Q: What does r2SCAN+rVV10 give for orthorhombic Bi2La3Te (Immm, #71)?
A: The average volume per atom is 35.5 Å³ per atom.

Task: estimate the r2SCAN meta-GGA result for monoclinic rhodium diarsenide (P21/c, #14).
Answer: average volume per atom 17.5 Å³ per atom

Task: estimate the r2SCAN+rVV10 result for rhombohedral Ga2Zn2S5 (R3m, #160).
Answer: average volume per atom 19.5 Å³ per atom

When Rb2ZrCl6 (Fm-3m) is measured, the volume is 29.29 Å³/atom (diffraction).
Task: estimate the r2SCAN+rVV10 result for vacancy-ordered double perovskite rubidium hexachlorozirconate.
Answer: average volume per atom 28.2 Å³ per atom

Task: estimate the r2SCAN meta-GGA result for cubic AgSr3O4 (Pm-3m, #221).
Answer: average volume per atom 16.1 Å³ per atom

Task: estimate the r2SCAN meta-GGA result for tetragonal InTc2Hf3 (P4/mmm, #123).
Answer: average volume per atom 18.8 Å³ per atom

Task: estimate the r2SCAN meta-GGA result for PtBe4Al (F-43m).
Answer: average volume per atom 9.9 Å³ per atom

Task: estimate the HSE06+D3 result for orthorhombic Cu2GeTe2S (Cmc21, #36).
Answer: average volume per atom 22.8 Å³ per atom

Q: What does GGA-PBEsol give for orthorhombic RuLa2Ba (Pmmn, #59)?
A: The average volume per atom is 35.8 Å³ per atom.

Q: What does r2SCAN meta-GGA give for tetragonal CaCs2I4 (I4/mmm, #139)?
A: The average volume per atom is 51.8 Å³ per atom.

Task: estimate the r2SCAN meta-GGA result for orthorhombic Ga3Au5Ba (Cmcm, #63).
Answer: average volume per atom 21.0 Å³ per atom

Task: estimate the r2SCAN meta-GGA result for trigonal Re4ZrTh (P-3m1, #164) (spin-unpolarized).
Answer: average volume per atom 18.5 Å³ per atom